Task: estimate the r2SCAN+U, with Eu²⁺ and U = 5 eV result for Eu2ZnH4I2 [No. 5].
Answer: position of the lowest unoccupied 4f level (r2SCAN+U) 10.7 eV and position of the highest occupied 4f level (r2SCAN+U) 0.4 eV

Task: estimate the r2SCAN+rVV10 result for CsICl2 [No. 166].
Answer: formation energy -1.39 eV/atom
Experiment gives it a formation enthalpy of -511 kJ/mol (powder, reaction calorimetry with aqueous silver nitrate).